Cu3NiSc4 (P4/mmm) was studied in hybrid DFT (HSE06), where its average volume per atom equals 17 Å³/atom.
CuAcTeO6 (P312) was studied in DFT (r2SCAN), where its average volume per atom equals 14 Å³/atom.
Within r²SCAN+SOC, SrMgAu2In2 (P-3m1) is found to have an average volume per atom of 24 Å³/atom.
Cr3Si-type PtNb3 was studied in DFT-LDA, where its average volume per atom equals 17 Å³/atom. In experiments on it, the volume is 17.16 Å³/atom (diffraction).
GaScO3 (R-3) was studied in PET-MAD-S 1.6 (machine-learned potential), where its average volume per atom equals 11 Å³/atom.
Pb3SnS4 (R-3m) (at 8 GPa) was studied in SG4, where its average volume per atom equals 22 Å³/atom.
AuInSn2 (P4mm) was studied in DFT-LDA, where its average volume per atom equals 23 Å³/atom.
Pt3Ru6NbTa2 (C2/m) (P = 6 GPa) was studied in DFT (PBEsol), where its average volume per atom equals 14 Å³/atom.
InSrRb2 (P4/mmm) was studied in DFT (r2SCAN), where its average volume per atom equals 57 Å³/atom.
wurtzite InAs (P63mc) (biaxial ε∥ = -1.5%, (0001) plane) was studied in DFT (PBEsol), where its average volume per atom equals 28 Å³/atom. In experiments on unstrained InAs (F-43m), the volume is 27.79 Å³/atom (diffraction).
Within hybrid DFT (HSE06), InNiSn (P42/mmc) is found to have an average volume per atom of 20 Å³/atom.
Within DFT (PBEsol), Sc2AlO (P63/mmc) is found to have an average volume per atom of 15 Å³/atom.
VKBr6 (F-43m) was studied in DFT (PBEsol), where its average volume per atom equals 32 Å³/atom.
AlNiP (P4/nmm) was studied in optB86b-vdW, where its average volume per atom equals 13 Å³/atom.
Within PET-MAD-S 1.6 (machine-learned potential), wurtz-stannite Cu2MgSiS4 (biaxial ε∥ = +0.5%, (001) plane) is found to have an average volume per atom of 19 Å³/atom. Experiment gives unstrained Cu2MgSiS4 (Pmn21) a volume of 18.83 Å³/atom (293 K, diffraction).
Within rev-vdW-DF2, Zr3Zn (Pmm2) is found to have an average volume per atom of 21 Å³/atom.
Within SevenNet-l3i5 (machine-learned potential), AsPO4 (Cmcm) is found to have an average volume per atom of 14 Å³/atom. In the lab, AsPO4 (Pnma) shows a volume of 12.71 Å³/atom (diffraction).
MgPbS2 (P63mc) was studied in rVV10, where its average volume per atom equals 26 Å³/atom.
RuTi2Si2 (P4/mbm) was studied in DFT (PBEsol), where its average volume per atom equals 14 Å³/atom.
Co2ZrSb2 (I4/mmm) was studied in BLYP, where its average volume per atom equals 19 Å³/atom.
Within B3LYP, MgZrRhAl (F-43m) is found to have an average volume per atom of 17 Å³/atom.
AgRh2MgB (P4/mmm) was studied in AM05, where its average volume per atom equals 14 Å³/atom.
Within optPBE-vdW, Al2GaBP4 (P3m1) is found to have an average volume per atom of 19 Å³/atom.
Al3NAs2 (I-4m2) (P = 4 GPa) was studied in WC, where its average volume per atom equals 17 Å³/atom.
Rh2Re (Cmcm) was studied in hybrid DFT (HSE06), where its average volume per atom equals 14 Å³/atom.
ordered InP0.2Sb0.8 (R3m) (biaxial ε∥ = +1.5%, (0001) plane) was studied in MACE-MPA-0 (machine-learned potential), where its average volume per atom equals 35 Å³/atom.
Within DFT (PBEsol), Li3Zn (I4/mmm) is found to have an average volume per atom of 16 Å³/atom.
Al6Pt4RhRu (I4/mmm) was studied in BEEF-vdW, where its average volume per atom equals 14 Å³/atom.
Within HSE03, AlFeH6 (R-3) is found to have an average volume per atom of 7 Å³/atom.
Within r²SCAN+D3(BJ)-ATM, InScCs2Te4 (C2) is found to have an average volume per atom of 44 Å³/atom.
Zn2Ba3P4 (C2/m) was studied in HISS, where its average volume per atom equals 26 Å³/atom.
Within hybrid DFT (HSE06), Co2PtNiAl2 (P-4m2) (remark: doubtful) is found to have an average volume per atom of 15 Å³/atom.